When Ti$_{2}$CoCu [P4/mmm] ([100], [001] shear strain component = +2.25%) is calculated with DFT (PBEsol) (remark: doubtful), the net magnetic moment μ is 0.09 μB per atom.
Measurements on MnS (α, Fm-3m) at ambient pressure find an ordered moment of 5 μB (for Mn, 4.2 K). When MnS [P6$_{3}$/mmc] (5 GPa) is calculated with DFT-LDA, the density of states within about 0.2 eV of the Fermi energy is 0.343 states/eV per atom and the maximum site-projected spin moment is 2.908 Bohr magnetons.
When orthorhombic perovskite NaCoF$_{3}$ is calculated with PBE+U, the ΔE$_{f}$ is -2.63 eV per atom.
We ran AM05 on Sc$_{2}$CO [P$\bar{6}$m2] and found that its density of states within about 0.2 eV of the Fermi energy is 0.076 states/eV per atom.
In the lab, unstrained YNi2Si2 (I4/mmm) shows a volume of 14.97 Å³/atom (diffraction). We ran DFT (PBEsol) on YNi$_{2}$Si$_{2}$ [I4/mmm] (-1% [001] uniaxial strain) and found that its volume per atom is 14.5 Å3/atom.
When Ga$_{3}$AlN$_{2}$P$_{2}$ [Cm] (-1.6% [010] uniaxial strain) is calculated with r2SCAN meta-GGA, the density of states within about 0.2 eV of the Fermi energy is 0.026 states/eV per atom, the strain energy per atom is 2.630 meV/atom and the uniaxial stress (tension positive) is -3.407 GPa.
Experimentally, unstrained SnO2 (rutile, P42/mnm) has a highest zone-centre phonon of 782 cm⁻¹ (single crystal, B2g). When rutile SnO$_{2}$ [P4$_{2}$/mnm] (+2.4% biaxial (110) strain at constant perpendicular cell length) is calculated with rigid-ion Morse (force field) (remark: without LO-TO splitting), the highest phonon wavenumber at q = 0 (without LO–TO splitting) is 805 cm⁻¹.
When Heusler MnCo$_{2}$Ga [Fm$\bar{3}$m] is calculated with DFT (PBEsol), the density of states within about 0.2 eV of the Fermi energy is 0.545 states/eV per atom, the Fermi velocity averaged over the Fermi surface is 1.939 10⁵ m/s, the spin polarization near the Fermi level is 75.84 %, the G$_{VRH}$ is 94.45 GPa, the modulus of elasticity (Hill average) is 248.2 GPa and the C$_{11}$ is 279.1 GPa.